Calculated properties

* zinc-blende indium monophosphide, -1% biaxial strain parallel to (001): PBEsol volume 25.0 Å3/atom [experimental value: unstrained InP (F-43m): volume 25.41 Å³/atom (diffraction)]
* YScAlN3 (space group Imm2), +2.4% uniaxial strain along [001]: r2SCAN electron band mass 0.34 m₀
* CoFe3Ni8 (space group #10): r2SCAN (remark: doubtful: it includes the strain energy of another functional's geometry) ΔHf -0.12 eV per atom
* ordered MoSSe0.5Te0.5 (space group #156): GW (G0W0 from PBE) computed lowest direct bandgap 1.578 eV
* Hf2O6Zr (space group #139), at p = 12 GPa: HSE06@PBE computed band gap Eg 5.62 eV
* N8Si3Zr3 (space group #146), -4.5% biaxial strain parallel to (0001): PBE computed lowest direct bandgap 2.720 eV
* ordered Cd0.5Hg0.5S (space group #160), +2.4% biaxial strain parallel to (0001): r2SCAN volume 26.5 Å3/atom
* zinc-blende copper monochloride (space group #216): MACE-MPA-0 (machine-learned potential) longitudinal acoustic velocity (polycrystalline average) 3.455 km s⁻¹, transverse wave speed cT in a polycrystalline solid 1.510 km s⁻¹, Debye temperature from elastic wave velocities 186.9 K [experimental value: longitudinal speed of sound 3.512 km/s (zincblende, Hill average from single-crystal stiffnesses, ultrasonic pulse), transverse speed of sound 1.456 km/s (zincblende, Hill average from single-crystal stiffnesses, ultrasonic pulse), Debye temperature 240 K (sphalerite, 300 K)]
* MgMnN3Zn (space group #9), -1.2% biaxial strain parallel to (100): PBE electronic DOS in a window of about ±0.4 eV centered on the Fermi energy 0.228 states/eV per atom, spin polarization near EF 10.62 %, maximum local spin moment 1.484 μ_B, E(ε) − E(0) 2.913 meV atom⁻¹, half-trace of the in-plane stress tensor (compression negative) -2.910 GPa
* fluorite magnesium difluoride: r2SCAN lowest Γ-point phonon frequency excluding acoustic modes (imaginary reported as negative) 258.2 cm⁻¹, mean high-frequency relative permittivity 2.060, long-wavelength refractive index n∞ averaged over polarisation directions 1.435, Δn (ne − no) 0.000 [experimental value: MgF2 (P42/mnm): size of the birefringence 0.012 (single crystal, green light, optically positive); MgF2 (rutile, P42/mnm): electronic permittivity 1.9, refractive index 1.378]
* chromium sesquiselenide (space group #148): PBEsol lattice parameter a 6.136 Å, c-axis length 16.92 Å, ρ 6.155 g cm⁻³, average nearest-neighbor distance 2.484 Å [experimental value: a = 6.25, c = 17.28 Å (diffraction); Cr2Se3 (M (monoclinic, I2/m), C2/m): density 5.8 g/cm³]
* Cl2I2MnNi (space group #8), +2.4% [001] uniaxial strain: PBE+D2 maximum local spin moment 4.296 μ_B
* NiB (space group Cmcm), +1.5% uniaxial strain along [001], other dimensions held: WC electronic DOS in a window of about ±0.2 eV centered on the Fermi energy 0.289 states/eV per atom, mean Fermi velocity ⟨vF⟩ 4.762 10⁵ m/s
* SnSi2Ge3 (space group P3m1): r2SCAN+rVV10 volume 23.6 Å3/atom
* Bi2Se2SnTe2, free-standing 2D crystal: rVV10 mean in-plane stiffness (2D Young's modulus) 68.43 N/m
* nickel monoselenide (space group #225): PBEsol Debye temperature from elastic wave velocities 305.4 K, elastic stiffness c11 180.4 GPa, elastic stiffness c12 90.23 GPa, elastic stiffness c13 120.0 GPa, elastic stiffness c33 160.7 GPa, elastic stiffness c44 71.39 GPa
* BrClInRb (space group #99): MACE-MPA-0 (machine-learned potential) (remark: without LO-TO splitting) highest-frequency Γ mode without LO–TO splitting 112 cm⁻¹
* lead(II) zirconate (space group #62): HSE06 computed lowest direct bandgap 3.747 eV
* trigonal elemental selenium: r2SCAN+D3(BJ) c-axis length 5.021 Å, ρ 4.855 g cm⁻³, average nearest-neighbor distance 2.384 Å, minimum first-shell coordination distance d_min of Se 2.384 Å, maximum first-shell Se–neighbour separation r_max 2.384 Å [experimental value: a = 4.36, c = 4.96 Å (γ), density 4.81 g/cm³ (gray (metallic), hexagonal, 293 K)]
* InO6Sc2Y (space group #146), +1.5% equibiaxial strain in (0001), other strain components zero: LDA (remark: doubtful) harmonic mean of the directional hole effective masses 2.629 m₀
* Cu9InSbSn (space group #99): PBE volume 14.7 Å3/atom
* ordered Mg0.5Zn0.5Te (space group #115): PBEsol bulk modulus B0 43 GPa
* BaSrTi2O6 (space group P4/mmm), -2.4% uniaxial strain along [100]: RPBE E(ε) − E(0) 6.429 meV atom⁻¹, stress along the uniaxial loading direction (positive for tension) -6.657 GPa
* Co2IrTi (space group #123), +0.5% biaxial strain parallel to (110): r2SCAN volume 12.4 Å3/atom